Simulation summary

Calculations on triclinic ScZr3Sn (space group P-1, triclinic) with r2SCAN yield a bulk modulus B0 of 92 GPa.

With r2SCAN, we obtain for monoclinic In2Nb3Cl9 (space group C2/m, monoclinic) a bulk modulus B0 of 13 GPa.

Calculations on Ca2LaAlO (space group P4/mmm) with r2SCAN yield a bulk modulus B0 of 61 GPa.

With r2SCAN, we obtain for cubic perovskite SrNbO3 (space group Pm-3m) a bulk modulus B0 of 190 GPa.

With r2SCAN, we obtain for monoclinic BaZn3Ge2 (space group C2/m, monoclinic) a bulk modulus B0 of 56 GPa.

Calculations on tetragonal La2TiPd9 (space group P4/mmm, tetragonal) with r2SCAN yield a bulk modulus B0 of 136 GPa.

Calculations on hexagonal YMgAg (space group P-62m, hexagonal) with r2SCAN yield a bulk modulus B0 of 62 GPa.

Calculations on orthorhombic PuOsB2 (space group Pnma, orthorhombic) with r2SCAN yield a bulk modulus B0 of 219 GPa.

With r2SCAN, we obtain for trigonal Sc2Ir3In (space group P-3m1, trigonal) a bulk modulus B0 of 189 GPa.

With r2SCAN, we obtain for triclinic Lu4(Te4O10)(SO4)4 (space group P-1, triclinic) a bulk modulus B0 of 31 GPa.

With r2SCAN, we obtain for CoPSe (space group Pbca) a bulk modulus B0 of 138 GPa.

With r2SCAN, we obtain for trigonal Rb2Pb2Ge2O7 (space group P-3m1, trigonal) a bulk modulus B0 of 42 GPa.

Calculations on rhombohedral Na6Pb3P4S16 (space group R3m, rhombohedral) with r2SCAN yield a bulk modulus B0 of 25 GPa.

Calculations on tetragonal Ca5Al2Bi (space group I4/mcm, tetragonal) with r2SCAN yield a bulk modulus B0 of 31 GPa.

With r2SCAN, we obtain for orthorhombic Ba2HoCu4O8 (space group Cmmm, orthorhombic) a bulk modulus B0 of 119 GPa.

Calculations on tetragonal Fe6CoPt (space group P4/mmm, tetragonal) with r2SCAN yield a bulk modulus B0 of 199 GPa.

With r2SCAN, we obtain for monoclinic LaTiNbO6 (space group C2, monoclinic) a bulk modulus B0 of 128 GPa.

Calculations on Ba3Sn2S7 (space group P21/c) with r2SCAN+rVV10 yield a bulk modulus B0 of 34 GPa.

With r2SCAN+rVV10, we obtain for monoclinic C7H5Cl2O2Re (space group P21/m, monoclinic) a bulk modulus B0 of 12 GPa.

With r2SCAN, we obtain for monoclinic Na2SrMg(PO4)2 (space group C2/c, monoclinic) a bulk modulus B0 of 90 GPa.

Calculations on monoclinic BiS2 (space group C2/m, monoclinic) with r2SCAN+rVV10 yield a bulk modulus B0 of 26 GPa. As measured, BiS2 (monoclinic high-pressure phase, C2/m) has a bulk modulus of 35.5 GPa (powder XRD in diamond anvil cell).

With r2SCAN, we obtain for orthorhombic La2Al3Si (space group Pmm2, orthorhombic) a bulk modulus B0 of 72 GPa.

Calculations on tetragonal Sr2Ir3PdGa4 (space group P-4m2, tetragonal) with r2SCAN yield a bulk modulus B0 of 117 GPa.

Calculations on Ti2MnRh2CuGa2 (space group P-4m2) with r2SCAN yield a bulk modulus B0 of 196 GPa.